First-principles data

When trigonal BaGd$_2$O$_3$ (P$\bar{3}$m1) is calculated with PBEsol (remark: not the ground state; without LO-TO splitting), the highest optical phonon frequency at Γ is 353 cm^-1.
We ran r2SCAN on K2TlVSe4 (I-42m) (-1% uniaxial strain along [001]) (remark: without LO-TO splitting) and found that its highest optical phonon frequency at Γ is 375 cm^-1.
We ran rVV10 on triclinic Nb$_2$O$_2$IBr$_3$ (P1) (remark: without LO-TO splitting) and found that its highest optical phonon frequency at Γ is 435 cm^-1.
We ran r2SCAN on orthorhombic In$_5$As$_3$SO$_2$ (Pmm2) (under uniaxial strain of +1.6% in the [100] direction) (remark: without LO-TO splitting) and found that its highest optical phonon frequency at Γ is 509 cm^-1.
We ran LDA on VMnGa (I4mm) (-1.5% uniaxial strain along [001]) (remark: without LO-TO splitting) and found that its highest optical phonon frequency at Γ is 353 cm^-1.
When tetragonal Nb$_2$MoZn (P4/mmm) (under uniaxial strain of -1.5% in the [110] direction) is calculated with r2SCAN (remark: without LO-TO splitting), the highest optical phonon frequency at Γ is 254 cm^-1.
In the lab, unstrained As2Te3 (alpha, monoclinic, C2/m) shows a highest zone-centre phonon of 200 cm⁻¹ (powder, 300 K, Raman spectroscopy). When α-As2Te3 (C2/m) (+2% biaxial strain in the (001) plane) is calculated with r2SCAN+D3(BJ) (remark: without LO-TO splitting), the highest optical phonon frequency at Γ is 202 cm^-1.
We ran PET-OMat-S (machine-learned potential) on tetragonal MgPt$_2$In (P4/mmm) (remark: without LO-TO splitting) and found that its highest optical phonon frequency at Γ is 264 cm^-1.